Bi3Sb (Cm) was studied in PET-OMat-S (machine-learned potential), where its formation energy equals 0.0 eV per atom.
Within SevenNet-0 (machine-learned potential), InBaH3 (Pm-3m) (same cell size and shape as LiBaH3) is found to have a lowest optical phonon at the zone centre (negative if imaginary) of -374.2 cm⁻¹.
KTaO3 (Cmcm) was studied in DFT-HSE06, where its theoretical band gap equals 5.7 eV. In experiments on KTaO3 (Pm-3m), the band gap is 3.55 eV (295 K, spectroscopic ellipsometry).
SnSiO4 (Cmmm) (+1% biaxial strain in the (001) plane) was studied in rigid-ion Morse (force field), where its energy relative to the unstrained cell equals 2.992 meV/atom and its mean in-plane stress, positive in tension equals 4.695 GPa.